First-principles data

r2SCAN+U+rVV10 gives Cs$_{3}$FeCl$_{5}$ [Cmcm, #63] an energy of formation of -1.93 eV/atom. HSE06 gives Mn$_{2}$SeS [Pmc2$_{1}$, #26] an energy of formation of -1.14 eV/atom. PBE predicts that CaRu6B4 [P-6m2] has an energy of formation of -0.09 eV/atom. r2SCAN+rVV10 gives Li$_{2}$MgSnSe$_{4}$ [I$\bar{4}$, #82] an energy of formation of -1.09 eV/atom. In the lab, GeO2 (P42/mnm) shows a formation enthalpy of -580.1 kJ/mol (298.15 K). HSE06 predicts that rutile GeO$_{2}$ has an energy of formation of -1.70 eV/atom. PBE gives Na$_{4}$CoO$_{3}$ [Cc, #9] an energy of formation of -1.19 eV/atom. r2SCAN predicts that RbGeH$_{3}$ [P2$_{1}$/m, #11] has an energy of formation of -0.19 eV/atom. HSE06 predicts that LuBiO [P4/nmm, #129] has an energy of formation of -2.12 eV/atom.